Computed values

ZnAl2O4 spinel (Fd-3m) by PBEsol => formation energy per atom -2.7 eV/atom; vs expt.: formation enthalpy -2067 kJ/mol (cubic)
cubic AgCuAl (F-43m) by PBEsol => volumetric mass density 6.646 g/cc, average nearest-neighbour interatomic distance 2.525 Å, length of lattice vector a 5.831 Å, average of the 4 shortest interatomic distances from the Ag site 2.525 Å
TiTaNb2 (P4mm) by PBEsol => basal-plane resistivity scaling figure of merit (ρ_0λ) 4.535 10⁻¹⁶ Ω m², (ρλ)_c 5.417 10⁻¹⁶ Ω m²
cubic gold diantimonide (Pa-3), at 2 GPa by PBE => volume 25 Å3/atom; vs expt.: AuSb2 (Pa-3) at ambient pressure: volume 24.60 Å³/atom (diffraction)
tetragonal Cd2SnSSe2 (I4mm) by r2SCAN => volumetric mass density 6.258 g/cc, average nearest-neighbour interatomic distance 2.734 Å, length of lattice vector a 4.082 Å, cell length c 16.99 Å, average of the 6 shortest interatomic distances from the Cd site 2.858 Å
rock-salt rubidium chloride (Fm-3m) by PBEsol (remark: without LO-TO splitting) => highest Γ-point phonon frequency 113 1/cm; vs expt.: RbCl (Fm-3m): highest zone-centre phonon 118 cm⁻¹ (film, far-infrared transmission)
gamma-CuTi-type TiAg by LDA => volume 16 Å3/atom; vs expt.: TiAg (P4/mmm): volume 17.17 Å³/atom (diffraction)
gallium(III) antimonide-I by PBEsol => volume 29 Å3/atom
orthorhombic Si2GeSn (Fmm2), -1% uniaxial strain along [010] by r2SCAN => longest Si–neighbour distance in the first coordination sphere 2.622 Å, mean strain normal to the load axis 0.254 %
rock-salt SrTe (Fm-3m) by HSE06 => computed min. direct gap 3.231 eV; vs expt.: smallest direct gap 3.6 eV (optical spectroscopy)
trigonal GaAl2P2As (P3m1), +3% biaxial strain in the (0001) plane by PBEsol => length of lattice vector a 4.029 Å, cell length c 9.436 Å, volumetric mass density 3.262 g/cc, average nearest-neighbour interatomic distance 2.395 Å, shortest Al–X distance (X in the first shell) 2.367 Å, longest Al–neighbour distance in the first coordination sphere 2.463 Å
tetragonal TaMo3 (P4/mmm) by r2SCAN => computed band gap 0.0 eV